monoclinic Co4VZrSi4 (C2/m)
functional: PET-OMat-S (machine-learned potential)
cell volume per atom: 13 A^3/atom

HP-LaPdSn
functional: LDA
density of electronic states g(E) within roughly 0.2 eV on either side of the Fermi level: 0.294 states/eV per atom

trigonal calcium metaantimonate (CaSb2O6) (P-31m), with the lattice vectors of PbSb2O6
functional: HSE06@PBE
computed minimum direct energy gap: 4.397 eV

hexagonal WMoSe4 (P-6m2), biaxially strained by -1% in the (0001) plane
functional: SevenNet-l3i5+D3(BJ) (machine-learned potential)
strain energy: 2.651 meV/atom
mean in-plane stress σ∥ (positive = tensile): -2.156 GPa

Pb2TiBiO6 (Fm-3m), at 4 GPa
functional: GGA-PBEsol
cell parameter a: 8.166 Å
ρ: 9.357 g/cc
mean nearest-neighbour distance: 2.142 Å
average nearest-neighbor distance at the 6-coordinate Ti site: 1.926 Å

CrMnO4 (Cmmm), +0.8% uniaxial strain along [001]
functional: GGA-PBE
cell volume per atom: 10 A^3/atom
experimental value: unstrained CrMnO4 (Cmcm): volume 12.84 Å³/atom (298 K, diffraction)

tantalum(IV) telluride (TaTe2), nanosheet
functional: GGA-PBE
density of electronic states g(E) within roughly 0.2 eV on either side of the Fermi level: 0.974 states/eV per atom

trigonal Al2PAs (P3m1), biaxially strained by +1% in the (0001) plane
functional: r²SCAN
strain energy: 2.506 meV/atom
mean in-plane stress σ∥ (positive = tensile): 1.819 GPa

monoclinic CaLa2ZrO6 (P21/c)
functional: MACE-MPA-0 (machine-learned potential)
lowest Γ-point phonon frequency excluding acoustic modes (imaginary reported as negative): 61.32 cm⁻¹

monoclinic CdSnSi2O7 (C2)
functional: MACE-MPA-0 (machine-learned potential)
enthalpy of formation: -2.3 eV per atom

hexagonal iron palladium (FePd) (P-6m2)
functional: GGA-PBEsol
cell volume per atom: 13 A^3/atom

hexagonal Ni6CSi2 (P-62m)
functional: RPBE
computed energy band gap: 0.0 eV

tetragonal HfZr2TiS8 (P-42m)
functional: PBEsol+U
remark: doubtful
hole eff. mass (directional harmonic avg.): 0.511 m₀

trigonal Al4Se3S (P3m1)
functional: optB88-vdW
enthalpy of formation: -0.9 eV per atom

trigonal Sr3SiS (P3m1)
functional: r²SCAN
cell volume per atom: 35 A^3/atom

tetragonal Lu2CH2 (I-4m2)
functional: GGA-PBEsol
average electron effective mass: 1.62 m₀

tetragonal CaSrAl7Ge (P4mm)
functional: GGA-PBE
ρ: 2.985 g/cc
mean nearest-neighbour distance: 2.763 Å
cell parameter a: 4.424 Å
cell length c: 11.06 Å
average nearest-neighbor distance at the 16-coordinate Ca site: 3.449 Å

rhombohedral MoAsI (R3m)
functional: LDA
computed energy band gap: 0.0 eV

trigonal In3AlSb4 (P3m1)
functional: PET-OMAD-S (machine-learned potential)
elastic modulus C44: 17.73 GPa
νH: 0.291
empirically estimated Vickers hardness: 3.153 GPa
polycrystalline longitudinal sound velocity: 3.631 km/s
isotropic aggregate VS: 1.970 km/s
Debye temperature derived from elastic moduli: 203.8 K

tetragonal Sr2HfTiO6 (I4/m)
functional: r²SCAN
remark: doubtful: it includes the strain energy of another functional's geometry
enthalpy of formation: -3.6 eV per atom

trigonal MgZn2O3 (P3m1)
functional: GGA-PBEsol
remark: doubtful
static εr: 8

monoclinic Sn2Si4C5Ge (Pm), [100] axis strained uniaxially by +2.4%
functional: MS2
cell volume per atom: 13 A^3/atom

IrRuCl6, nanosheet, uniaxial Δa/a0 = +1%, with a the shortest lattice vector
functional: GGA-PBEsol
magnetic moment per atom: 0.1 Bohr magnetons per atom

tetragonal YAlN2 (P-4m2)
functional: GGA-PBE
computed energy band gap: 0.8 eV